Calculated properties

Within DFT-LDA, InFeO3 (P6_3/mmc, no. 194) ([0001], [11-20] shear strain component = +5.4%) is found to have a theoretical band gap of 0.00 eV.

AlCu (P4/mmm, no. 123) was studied in DFT (PBE), where its volume equals 13.6 Å³/atom. When AlCu (C2/m) is measured, the volume is 14.03 Å³/atom (diffraction).

Within r2SCAN meta-GGA, In2PN (P-4m2, no. 115) is found to have a volume of 20.2 Å³/atom.

TiTaN2O (Fmmm, no. 69) was studied in DFT (PBE), where its formation energy equals -1.23 eV/atom.

WMo3O12 (Pm, no. 6) (uniaxially strained by -1% along [100]) was studied in rVV10, where its longest distance from O to its first shell of neighbours equals 1.965 Å and its mean transverse strain equals 0.325 %.

InGaSe2 (R3m, no. 160) (-1% isotropic strain within the (0001) plane) was studied in PET-MAD-S 1.6+D3(BJ) (machine-learned potential), where its energy relative to the unstrained cell equals 1.538 meV/atom and its mean in-plane stress, positive in tension equals -0.984 GPa.

Co3NiFe4 (Im-3m, no. 229) (uniaxially strained by -3% along [001]) was studied in MACE-MPA-0 (machine-learned potential), where its energy relative to the unstrained cell equals 4.493 meV/atom and its uniaxial stress, positive in tension equals -4.231 GPa.

Within r2SCAN meta-GGA, Zn5S4Se (I-4m2) is found to have a lattice constant a of 3.851 Å, a lattice constant c of 27.18 Å, a density of 4.402 g/cm³ and a mean distance to the nearest neighbour of 2.349 Å.